{"compound": "La₃InO₆", "space_group": "Cmc2₁", "method": "the study of doping limits (r²SCAN, against HSE06's band edges)", "n-type doping limit below the conduction-band bottom [eV]": 0.46}
{"compound": "CaHfRh4Si4", "space_group": "P4/mmm", "system": "(001) surface", "method": "r2SCAN meta-GGA", "work function [eV]": 2.43}
{"compound": "CsCl-type CaPd", "space_group": "Pm-3m", "method": "r²SCAN+rVV10", "net magnetic moment [μB/atom]": 0.00}
{"compound": "ordered Hg₀.₂₅Zn₀.₇₅Te", "space_group": "P-43m", "method": "r²SCAN+rVV10", "net magnetic moment [μB/atom]": 0.00}
{"compound": "CdAl₄Sb₄S", "space_group": "I-4", "method": "derived from a search for surface states (r²SCAN)", "remark": "may differ on a face or cut of like energy", "share of the crystal's semilocal gap that the face keeps [%]": 70}
{"compound": "WRu₂Zn(210) surface", "space_group": "Fm-3m", "method": "r2SCAN meta-GGA", "work function [eV]": 4.36}
{"compound": "Hg₁₂Cd₁₁TiO₂₄", "space_group": "C2/m", "method": "r2SCAN meta-GGA", "formation energy [eV/atom]": -0.95}
{"compound": "ScPd₅Te", "space_group": "P4/mmm", "method": "r2SCAN meta-GGA", "formation energy [eV/atom]": -0.64}
{"compound": "NdGaTe₂", "space_group": "Pmc2₁", "method": "HSE06 hybrid DFT", "remark": "4f levels left out", "calculated band gap [eV]": 0.00}
{"compound": "chalcopyrite MgSnAs2", "space_group": "I-42d", "system": "(110) surface", "method": "r2SCAN meta-GGA", "ionization energy [eV]": 5.43}
{"compound": "W₃B₂", "space_group": "I4₁/amd", "method": "r2SCAN meta-GGA", "shear modulus [GPa]": 196, "Young's modulus [GPa]": 495}
{"compound": "Ho₄CdS₂", "space_group": "Cmcm", "method": "r2SCAN meta-GGA", "volume [Å³/atom]": 24.3}
{"compound": "LiFeSnO4", "space_group": "Imma", "method": "HSE06 hybrid DFT", "calculated band gap [eV]": 3.03}
{"compound": "Zr₄CuAl(310) surface", "space_group": "I422", "method": "r2SCAN meta-GGA", "surface energy [J/m2]": 1.90}
{"compound": "CaPtCu₄", "space_group": "P-6m2", "system": "neutral Ca vacancy defect, Ca-rich conditions", "method": "r2SCAN meta-GGA", "formation energy [eV]": 3.35}
{"compound": "ZrNbCu", "space_group": "P4/nmm", "method": "r2SCAN meta-GGA", "net magnetic moment [μB/atom]": 0.00}
{"compound": "manganese(II) nitrate", "space_group": "Pa-3", "method": "r²SCAN+U", "net magnetic moment [μB/atom]": 0.00}
{"compound": "Bi₂(TeO₃)₃", "space_group": "P2₁/c", "method": "HSEsol", "formation energy [eV/atom]": -1.07}
{"compound": "Sc₅Hf₃N₈", "space_group": "R-3m", "method": "r2SCAN meta-GGA", "shear modulus [GPa]": 184, "Young's modulus [GPa]": 439}
{"compound": "La20Ag3AuS32", "space_group": "I-4", "system": "(312) surface", "method": "r2SCAN meta-GGA", "surface energy [J/m2]": 0.61}
{"compound": "CaMgPd", "space_group": "Pnma", "system": "(210) surface", "method": "r2SCAN meta-GGA", "work function [eV]": 3.31}
{"compound": "TlF", "space_group": "Pm-3m", "method": "r²SCAN+rVV10", "density [g/cm³]": 10.08, "energy above competing phases [meV/atom]": 90, "cohesive energy [eV/atom]": 3.42, "measured": "TlF (Pbcm): density = 8.23 g/cm³ (277 K), cohesive energy = 582 kJ/mol, or 3.02 eV per atom (heats of formation)"}
{"compound": "Na₂MgTe₂(211) surface", "space_group": "Ibam", "method": "r2SCAN meta-GGA", "surface energy [J/m2]": 0.30}
{"compound": "MgZn4O5", "space_group": "P3m1", "method": "HSE06+D3", "calculated band gap [eV]": 2.76, "measured": "Mg0.2Zn0.8O (wurtzite, P63mc): band gap = 3.58 eV (film, 300 K, UV-Vis transmittance and reflectance)"}
{"compound": "As₈Se₃", "space_group": "R-3m", "method": "r²SCAN+D4", "elongation of the equilibrium shape": 1, "flatness of the equilibrium shape": 2.97, "share of the equilibrium shape on its main form of face [%]": 60, "mean surface energy of the equilibrium shape [J/m²]": 0.31, "formation energy of a 5 nm particle [eV per atom]": 0.032, "sphericity of the equilibrium shape": 0.75}
{"compound": "Ag₁₆Cd₇VSi₈O₃₂", "space_group": "P1", "method": "HSE06 hybrid DFT", "calculated band gap [eV]": 0.00}
{"compound": "Bi₂MgHfO₆", "space_group": "R3", "method": "r2SCAN meta-GGA", "calculated band gap [eV]": 3.54}
{"compound": "ScRuAl", "space_group": "Cmcm", "method": "r2SCAN meta-GGA", "largest atomic moment [μB]": 0.57, "magnetisation [T]": 0.11, "size of the spin polarisation at Fermi level [%]": 5, "lead of parallel spins over the best other order [meV per magnetic atom]": 5}
{"compound": "Sc₄Au₃Al", "space_group": "R-3m", "method": "r²SCAN+rVV10", "formation energy [eV/atom]": -0.76}
{"compound": "potassium tetraperoxotantalate", "space_group": "I-42m", "method": "r2SCAN meta-GGA", "volume [Å³/atom]": 15.0}
{"compound": "half-Heusler ZrNiSn", "space_group": "F-43m", "method": "r2SCAN meta-GGA", "bulk modulus [GPa]": 132}
{"compound": "KBi₅Nb₄O₁₈(010) surface", "space_group": "Cm", "method": "r2SCAN meta-GGA", "surface energy [J/m2]": 0.76}